At the optB88-vdW level, SnZnS2 in P63mc shows a mean atomic volume of 24.4 A^3/atom.

According to PBEsol, AgCuVSO3 in P1 (remark: without LO-TO splitting) has a highest optical phonon frequency at Γ of 811 cm^-1.

At the SCAN level, ZnFr4AsP in R3m, #160 shows a calculated band gap of 0.51 eV.

According to HISS, LaZnAl in P4/nmm has an average DOS within approximately ±0.2 eV of the Fermi level of 0.630 states/eV per atom.

At the rVV10 level, Sb4O4SeS in Pm, #6 shows an electron band mass of 0.47 m₀.

At the MACE-MPA-0 (machine-learned potential) level, Zn4CdS3Se2 in R3m, #160 shows an elastic stiffness constant C44 of 20.88 GPa, a Poisson's ratio (Voigt–Reuss–Hill average) of 0.315, a longitudinal wave speed cL in a polycrystal of 4.488 km s⁻¹, an isotropic aggregate VS of 2.331 km s⁻¹ and an elastic-constant Debye temperature TD of 273.8 K.

According to SevenNet-l3i5 (machine-learned potential), BeMg3Te4 in P-43m has a mean atomic volume of 31.5 A^3/atom.

At the PBEsol level, MgCu2I4 in I-42m, #121 shows an electron band mass of 0.21 m₀.

According to DD-RSH-CAM, wurtzite ZnTe in P63mc has a calculated min. direct gap of 2.457 eV. Experimentally, ZnTe (P63mc) has a band gap of 2.3 eV (nanostructure, micro-photoluminescence of single nanowires at room temperature).

At the RPA@r2SCAN level, AlIn2Hf in I-4m2, #119 shows an E_f of -0.16 eV/atom.

According to HSE06, BaWO4 in I41/amd has a calculated min. direct gap of 6.185 eV.

At the HSE03 level, half-Heusler RuTaSb shows a calculated min. direct gap of 2.432 eV.

At the HSE06 level, Mn2SnS6 in P-3m1, #164 shows a largest on-site spin moment of 3.563 Bohr magnetons.

According to HSE06, IrLaP in I4_1md, #109 has a mean atomic volume of 20.4 A^3/atom.

According to r2SCAN, PdPt in P-6m2, #187 has an elastic stiffness constant C13 of 153.0 GPa, an elastic stiffness constant C33 of 319.3 GPa, an elastic stiffness constant C44 of 23.98 GPa, a Poisson's ratio (Voigt–Reuss–Hill average) of 0.405, a longitudinal wave speed cL in a polycrystal of 4.178 km s⁻¹ and an isotropic aggregate VS of 1.667 km s⁻¹.

According to HSE06, Mg2LiInSe4 in Cm has a D_calc of 3.830 g/cc, an average nearest-neighbor distance of 2.549 Å, a lattice parameter along the a axis of 15.46 Å, a lattice parameter b of 4.213 Å, a unit-cell edge length c of 7.338 Å and a β (conventional cell) of 118.1 °.

According to PBEsol, LuFrS2 in P6_3/mmc, #194 has a bulk modulus K of 48 GPa.

According to rev-vdW-DF2, Hg2SeTe in P3m1, #156 (uniaxial strain ε = +2.25% along [1-100]) has a strain-induced change in total energy of 1.278 meV atom⁻¹ and a uniaxial stress (tension positive) of 0.628 GPa.

According to AM05, InAuNi2 in P4/mmm, #123 (remark: doubtful) has an average DOS within approximately ±0.2 eV of the Fermi level of 0.346 states/eV per atom and a mean magnitude of the group velocity on the Fermi surface of 3.501 10⁵ m/s.

According to BEEF-vdW, MoTaSi2P2 in P4mm, #99 has an average DOS within approximately ±0.2 eV of the Fermi level of 0.346 states/eV per atom.

According to PBEsol, Al3Ga4InSb8 in R3m, #160 has a G_Hill of 27.83 GPa, a Young's modulus (Voigt–Reuss–Hill average) of 70.55 GPa, an elastic stiffness constant C11 of 91.71 GPa, an elastic stiffness constant C12 of 32.68 GPa, an elastic stiffness constant C13 of 26.98 GPa and an elastic stiffness constant C33 of 98.61 GPa.

According to r2SCAN, diamond (C) (biaxial ε∥ = -1.5%, (110) plane) has a lowest zone-center optical phonon frequency (negative if imaginary) of 1335 cm^-1, a mean clamped-ion dielectric constant of 5.738 and a long-wavelength refractive index n∞ averaged over polarisation directions of 2.395. When unstrained C (diamond, Fd-3m) is measured, the electronic permittivity is 5.67 (square of refractive index, labelled sodium D line) and the refractive index is 2.42 (at 514.5 nm).

According to WC, ZrNi2Si2 in I4/mmm (+1.2% biaxial strain in the (001) plane) has an average DOS within approximately ±0.2 eV of the Fermi level of 0.551 states/eV per atom.

According to r2SCAN+rVV10, Al3Os2Ca in P4/mmm, #123 (remark: doubtful: it includes the strain energy of another functional's geometry) has an E_f of -0.34 eV/atom.